[DFT (r2SCAN)] monoclinic silver(I) carbonate, ε_biax = +1.5% in the (010) plane: atomic volume = 12.7 A^3/atom; vs experiment: unstrained Ag2CO3 (P21/m): volume = 12.57 Å³/atom (diffraction)
[hybrid DFT (HSE06)] BaAgCl6 (space group R-3m): atomic volume = 26.7 A^3/atom
[HISS] Fe2PSiY (space group I4mm): atomic volume = 13.8 A^3/atom
[hybrid DFT (HSE06)] Fe4GeSi3Y2 (space group Amm2), ε_biax = -1.2% in the (001) plane: atomic volume = 14.6 A^3/atom
[DFT (PBEsol)] Ba2SnPbO6 (space group C2/m), -1% uniaxial strain along [100]: atomic volume = 14.8 A^3/atom
[DFT-LDA] gamma-InSe (space group R3m), -0.8% uniaxial strain along [11-20]: atomic volume = 28.1 A^3/atom
[SCAN] bromellite (beryllia), ε_biax = -1.5% in the (11-20) plane: atomic volume = 6.7 A^3/atom; vs experiment: unstrained BeO (P63mc): volume = 6.90 Å³/atom (diffraction)
[PET-OMat-S (machine-learned potential)] NbCu3 intermetallic (space group P4/nmm): atomic volume = 13.5 A^3/atom
[r²SCAN+D3(BJ)] ordered TiS0.5Se1.5 (space group Pm): atomic volume = 21.2 A^3/atom
[PET-MAD-S 1.6 (machine-learned potential)] ordered Hf1.5Zr0.5Rh (space group P4mm): atomic volume = 18.9 A^3/atom
[hybrid DFT (HSE06)] cesium zinc thallium fluoride (CsZnTlF4) (space group I4mm): atomic volume = 18.9 A^3/atom
[DFT (r2SCAN)] Cu2GeMgSe4 (space group I-42m): atomic volume = 22.6 A^3/atom
[DFT (PBEsol)] ordered Cd1.5Zn0.5Au (space group P4/mmm): atomic volume = 18.1 A^3/atom
[DFT-LDA] ordered Ge0.125Si0.875 (space group Pmm2): atomic volume = 20.0 A^3/atom
[r²SCAN-L] VO (vanadium monoxide) (space group P4/nmm): atomic volume = 9.0 A^3/atom; vs experiment: VO (Fm-3m): volume = 8.57 Å³/atom (diffraction)
[PET-OMat-S (machine-learned potential)] GdIr2Ga2 intermetallic (space group I4/mmm), uniaxial [001] strain of -1%: atomic volume = 18.3 A^3/atom
[BEEF-vdW] CGe3Si6 (space group Cm), uniaxial [001] strain of +1.5%: atomic volume = 19.5 A^3/atom
[SevenNet-0+D3(BJ) (machine-learned potential)] ordered Cd0.25Hg0.75Se (space group Cm): atomic volume = 29.4 A^3/atom
[PET-OMAD-S (machine-learned potential)] La4Ag3Zn (space group P4/mmm), at 2 GPa (remark: doubtful: it relaxed to a cell whose proportions differ from the given one's by over 8%): atomic volume = 25.1 A^3/atom
[TM] ScZr4 intermetallic (space group I4/m): atomic volume = 23.0 A^3/atom
[MACE-MPA-0 (machine-learned potential)] Ba5OSSb2 (space group P4/mmm): atomic volume = 37.4 A^3/atom
[hybrid DFT (HSE06)] GeS2Se2Si (space group P1): atomic volume = 25.7 A^3/atom
[WC] Pt2CuLi intermetallic (space group Pmmm): atomic volume = 13.4 A^3/atom
[GFN1-xTB (tight binding)] InSn7 intermetallic (space group I-42m): atomic volume = 20.6 A^3/atom